Simulation summary

Crystal; Symmetry; System; Functional; Remark; Work function Φ [eV]; lab value
dhcp Pd(10-10) surface; P6_3/mmc; thickness t = 9.5 Å; r²SCAN+rVV10; -; 5.25; Pd (Fm-3m): work function 5.12 eV (given as minus the chemical potential of the bulk metal)
W2MoSi6(110) surface; I4/mmm; thickness t = 6.8 Å; optB88-vdW; -; 4.47; -
WGeSi(001) surface; C2/m; thickness t = 18.3 Å; DFT-PBE; -; 4.81; -
WSn2(0001) surface; P6_222; thickness t = 10.0 Å; DFT-PBE; -; 4.20; -
3C-Ag(111) surface; -; thickness t = 12.0 Å; BLYP; -; 4.13; work function 4.53 eV ((111) face, recommended value from a review of measurements)
HfPtSe3Te; Pm; isolated sheet, layer number N = 1; PBE+D3(BJ); doubtful; 4.48; -
WP; -; (11-20)-oriented film, ~10 Å thick; optB88-vdW; -; 5.03; -
rock-salt HfN; Fm-3m; (001) surface, 11.3 Å film; DFT-PBE; -; 2.30; HfN (Fm-3m): work function 3.7 eV
PdNiGe2(010) surface; Pmn2_1; thickness t = 11.2 Å; optB86b-vdW; -; 4.74; -
WMoTe4; Pmn2_1; isolated sheet, layer number N = 1; PBE+D3(BJ); -; 4.42; -
BaZrPI(11-20) surface; R3m; thickness t = 6.1 Å; DFT-PBE; -; 2.40; -
LuNi2B2C(100) surface; I4/mmm; thickness t = 3.5 Å; DFT-PBE; -; 4.51; -
Hf2SSe2Te; Pm; isolated sheet, 2L; DFT (LDA); doubtful; 5.10; -
orthorhombic PtSi; Pnma; (100) surface, 8.4 Å film; DFT-PBE; -; 5.01; PtSi (Pnma): work function 5.4 eV (approximate mid-value of reported values)
orthorhombic SrCuO2(001) surface; -; thickness t = 6.0 Å; DFT-PBE; -; 3.43; -
L12 NiAu3(111) surface; Pm-3m; thickness t = 9.1 Å; DFT-PBEsol; -; 5.31; -